Computed values

CoPdNi2 [R3m], -1.2% biaxial strain in the (0001) plane by DFT (PBEsol) (remark: without LO-TO splitting) => highest optical phonon frequency at Γ 308 1/cm
AlP₂ [P6/mmm] by SOGGA (remark: doubtful: it relaxed to a cell whose proportions differ from the given one's by over 8%) => V/N 14.6 Å^3/atom
Sr2PbSe3 [P-3m1] by hybrid DFT (HSE06) => theoretical direct band gap 2.374 eV
Cd₄SeTe₄Zn [I4̄m2], (001) biaxial strain, ε_∥ = -2.25%, ε_⊥ = 0 by hybrid DFT (HSE06) => theoretical direct band gap 1.571 eV, E_strain 10.07 meV atom⁻¹, average in-plane normal stress (+ tensile, − compressive) -2.301 GPa
CuGaPt₂ [Cmmm] by hybrid DFT (HSE06) => theoretical energy gap 0.00 eV
Ti2CoIn [F-43m] by PBEsol+SOC => density of states N(E) averaged over approximately E_F ± 0.2 eV 0.860 states/eV per atom, maximum local spin moment 1.111 μB, magnitude of the largest atomic orbital magnetic moment 0.035 μB
Ga₂PSb [I4̄2d], using the In₂PSb cell parameters by hybrid DFT (HSE06) => theoretical energy gap 0.00 eV
GaMgRu [Pmmm], +0.8% equibiaxial strain in (100) by vdW-DF-C09 => density of states N(E) averaged over approximately E_F ± 0.2 eV 0.636 states/eV per atom, mean Fermi velocity ⟨v_F⟩ 4.299 10⁵ m/s, E_strain 1.300 meV atom⁻¹, average in-plane normal stress (+ tensile, − compressive) 1.121 GPa
beta-O₇Si₂Y₂ [C2/m], -0.75% equibiaxial strain in (100) by vdW-DF3-opt2 => E_strain 0.908 meV atom⁻¹, average in-plane normal stress (+ tensile, − compressive) -1.375 GPa
NaO₂Y [P6₃/mmc], uniaxial strain ∥ [112̄0]: +1% by DSH => theoretical direct band gap 7.267 eV
InPd [P6₃/mmc] by hybrid DFT (HSE06) (remark: without LO-TO splitting) => highest optical phonon frequency at Γ 186 1/cm
AsCa₄OSb [I4mm] by v2-sregTM => hole effective mass (harmonic mean over directions) 0.337 m_0
low-pressure BMg₃N₃ by TASK => theoretical direct band gap 2.868 eV
C15 Co₂Nb [Fd3̄m] by DFT-LDA => V/N 12.0 Å^3/atom [experiment: volume = 12.95 Å³/atom (diffraction)]
SrLi2SiTe4 [I-42m], +1.6% biaxial strain in the (001) plane by hybrid DFT (HSE06) => unit cell dimension a 7.573 Å, cell length c 8.490 Å, D_calc 4.365 g/cm³, ⟨d_NN⟩ 2.715 Å, minimum distance from Sr to its nearest neighbors 3.496 Å, distance from Sr to its farthest first-shell neighbor 3.583 Å
GaNb₂Ta [P4/mmm] by r2SCAN+rVV10 => formation energy from the elements -0.25 eV atom⁻¹
rutile VO2 [P42/mnm], on the lattice of CrO2 by PBEsol+U => density of states N(E) averaged over approximately E_F ± 0.2 eV 0.089 states/eV per atom, DOS spin polarization near E_F 100 %, maximum local spin moment 1.010 μB
Zr2NbTe2 [I4/mmm] by rVV10 => frequency of the lowest Γ-point optical mode (negative values denote imaginary frequencies) 54.62 1/cm
Cd₃MgS₃Te [Pmn2₁] by MACE-MPA-0 (machine-learned potential) => G_Hill 14.81 GPa, polycrystalline Young's modulus (Hill) 40.02 GPa, ν_H 0.352, longitudinal sound velocity v_l (polycrystalline) 3.851 km/s, transverse acoustic velocity v_T in polycrystalline form 1.842 km/s, Debye temperature (elastic) 203.5 K
Al₃TaW₂ [Cmmm] by DFT (r2SCAN) => formation energy from the elements -0.10 eV atom⁻¹
AgAl₆CuTi₄ [C2/m] by SOGGA => formation energy from the elements -0.37 eV atom⁻¹
AsIn₈P₇ [R3m] by hybrid DFT (HSE06) => theoretical direct band gap 1.077 eV
Cd2PtAg [Pmmm] by DFT (r2SCAN) => frequency of the lowest Γ-point optical mode (negative values denote imaginary frequencies) 74.41 1/cm
LuS₄Sc₂ [C2/m] by DFT (r2SCAN) => frequency of the lowest Γ-point optical mode (negative values denote imaginary frequencies) 114.6 1/cm